crystal & symmetry & system & theory & remark & highest phonon wavenumber at q = 0 (without LO–TO splitting) [1/cm] & observed \\
\hline
nickeline (nickel arsenide) & P6$_3$/mmc, No. 194 & - & DFT (PBE) & without LO-TO splitting & 283 & - \\
orthorhombic SiGe & Pmna, No. 53 & (001) plane strained biaxially by -1% & Tersoff (force field) & without LO-TO splitting & 525 & Si0.5Ge0.5 (diamond-type random alloy, Fd-3m): highest zone-centre phonon = 490 cm⁻¹ (film, 300 K, Raman scattering) \\
orthorhombic Ga$_3$AlAs$_3$Sb & Pmm2, No. 25 & - & GFN1-xTB (tight binding) & without LO-TO splitting & 349 & - \\
anatase TiO2 & I41/amd & - & DFT (PBEsol) & without LO-TO splitting & 622 & highest zone-centre phonon = 639 cm⁻¹ (anatase, powder, Raman) \\
orthorhombic GaAl$_4$As$_5$ & Imm2, No. 44 & - & MACE-MPA-0+D3(BJ) (machine-learned potential) & without LO-TO splitting & 349 & - \\
B2NSb & R3m & - & MACE-MPA-0 (machine-learned potential) & doubtful: it relaxed to a cell whose proportions differ from the given one's by over 8%; without LO-TO splitting & 1000 & - \\
hexagonal Ga$_2$SeS & P6$_3$mc, No. 186 & uniaxially strained by +2% along [1$\bar{1}$00] & PBE+D3(BJ) & without LO-TO splitting & 329 & unstrained GaSe0.5S0.5 (alloy, layered hexagonal, P63/mmc): highest zone-centre phonon = 340 cm⁻¹ (Raman spectroscopy) \\
NaCl-type lutetium monotelluride & - & - & PET-OMat-S (machine-learned potential) & without LO-TO splitting & 142 & - \\